cubic Hf<sub>3</sub>N<sub>4</sub> by PET-MAD-S 1.6 (machine-learned potential) -> cell volume per atom 11 Å³ per atom; vs observed: volume = 10.75 Å³/atom (diffraction)
MoOs<sub>3</sub> (Pmmn), (100) plane strained biaxially by +1.5% by r2SCAN+SOC -> cell volume per atom 15 Å³ per atom
Si<sub>3</sub>C<sub>2</sub>Ge (C222) by PBEsol -> cell volume per atom 13 Å³ per atom
CrPt<sub>7</sub> (I4/mmm), under uniaxial strain of +3% in the [001] direction by SevenNet-l3i5 (machine-learned potential) -> cell volume per atom 16 Å³ per atom